Simulation summary

compound  space group  system  theory  remark  result  observed
Fe5Pt2  C2/m  on the lattice of Fe5Co2  PBEsol+SOC  -  electronic DOS in a window of about ±0.2 eV centered on the Fermi energy 1.139 states/eV per atom; highest spin magnetic moment among all atomic sites 2.312 μB; largest magnitude of the atomic orbital moment μL 0.055 μB  -
Mn2Fe3Pt5  P4/mmm  -  GGA-PBEsol  not the ground state  formation energy -0.20 eV/atom  -
OsS₂Br₁₂  C2/m  -  HISS  -  magnetic moment 0.13 μB per atom  -
Pb₂CdBeSe₄  P3m1  -  r²SCAN  -  average volume per atom 29.7 A^3/atom  -
Y₂TiIrSi₂  P4̄m2  using the Y₂TiCoSi₂ cell parameters  GGA-PBEsol  -  calculated band gap 0.00 eV  -
fcc Fe  Fm3̄m  -  MS2  doubtful: the cell isn't fully relaxed  average volume per atom 11.0 A^3/atom  volume 11.89 Å³/atom (diffraction)
Ba₃ScRu₂O₉  P3̄m1  -  r²SCAN  -  D_calc 6.684 g cm⁻³; nearest-neighbor distance averaged over all atoms 2.156 angstrom; cell parameter a 5.724 angstrom; lattice parameter c 7.031 angstrom; average nearest-neighbor distance at the 6-coordinate Ru site 1.987 angstrom  -
Mn₃Zn₁₁  Immm  -  GGA-PBEsol  -  magnetic moment 0.58 μB per atom  -
CrMoP2  P-6m2  P-6m2 order with 19% unlike pairs  HSEsol  -  calculated band gap 0.00 eV  -
MgLi₂GeS₄  I4̄2m  using the MgLi₂SnS₄ cell parameters  MACE-MPA-0 (machine-learned potential)  -  K0 29 GPa  -
SrCaN4  C2  at 2 GPa  GGA-PBEsol  -  calculated band gap 0.00 eV  -
CuMoSe₄  P1̄  -  HSE  -  average volume per atom 20.6 A^3/atom  -
CuPt  Pmma  -  r²SCAN  doubtful  average vF 3.664 10⁵ m/s  -
ScNi2TaO6  R3  -  AM05+SOC  -  calculated smallest valence-to-conduction band gap at the same k-point 0.895 eV  -
Cu₃Ni₂  P3̄m1  -  optB88-vdW+SOC  -  electronic DOS in a window of about ±0.2 eV centered on the Fermi energy 1.123 states/eV per atom  -
Tl₃ClBr₂  P3̄m1  -  HSE  -  K0 17 GPa  -